Benchmark for C10H8Cl2Fe (C2/c)

Volume. Calculations give 10.4 Å³/atom with r²SCAN+rVV10. Measurements give 10.85 Å³/atom (173 K, diffraction).